compound; space group; method; shear modulus G [GPa]; Young's modulus [GPa]; measured
rubidium silver vanadium selenide (Rb₂AgVSe₄); Fddd; r2SCAN+rVV10; 8; 22; -
naquite (iron monosilicide); -; r2SCAN+rVV10; 138; 337; shear modulus 116.5 GPa (ultrasonic interferometry with synchrotron X-rays), Young's modulus 312 GPa (polycrystal, 273 K, flexural resonance)
PrPd2Al; Pnma; DFT-r2SCAN; 32; 86; -
cesium bismuth selenide (Cs₂Bi₄Se₇); P2₁/m; DFT-r2SCAN; 16; 40; -
dysprosium aluminum carbide (DyAl₃C₃); P6₃/mmc; DFT-r2SCAN; 148; 344; -
Sr2CuCrO3S; P4/nmm; r2SCAN+rVV10; 65; 162; -
MnAl₄ intermetallic; I4/m; DFT-r2SCAN; 43; 111; -
iron niobium telluride (FeNbTe₃); P2₁/m; r2SCAN+rVV10; 21; 50; -
α-magnesium orthosilicate; -; DFT-r2SCAN; 84; 208; shear modulus 80.5 GPa (forsterite, 298 K, Voigt-Reuss-Hill average), Young's modulus 198 GPa (296 K, from the bulk modulus and Poisson's ratio measured by Chung)
SrAl2Se4; Cccm; DFT-r2SCAN; 21; 53; -
copper ruthenium oxide (CuRuO₄); I4₁md; DFT-r2SCAN; 72; 194; -
Ag₄ZnGa intermetallic; Pnma; DFT-r2SCAN; 37; 100; -
AlCdSbS; Pca2₁; r2SCAN+rVV10; 24; 62; -
rutile MoO2; P42/mnm; r2SCAN+U; 99; 263; -
SrAlSiN3; Pmc21; DFT-r2SCAN; 103; 257; -
RuSi2; Cmce; DFT-r2SCAN; 123; 306; -